First-principles data

BaZnF4 (barium zinc fluoride) [Cmc21]
functional: HSE06
atomic volume: 15.2 Å³/atom
experimental value: volume 14.81 Å³/atom (100 K, diffraction)

Mg2TeSe [R3m], interstitial Co
functional: r2SCAN+rVV10
Co binding energy (one added atom): -2.99 eV
lattice volume expansion due to a single cobalt interstitial: 4.6 Å^3
Δμ_tot of the cell upon incorporation of a single Co atom: 3 μB

Nb2H [C222]
functional: r2SCAN+rVV10
compression modulus: 187 GPa

scheelite-type hafnium silicate [I41/a]
functional: r2SCAN+rVV10
ρ_calc: 7.76 g/cc
formation energy with respect to competing phases: 56 meV per atom
E_coh: 7.27 eV per atom
experimental value: density 7.76 g/cm³ (scheelite type)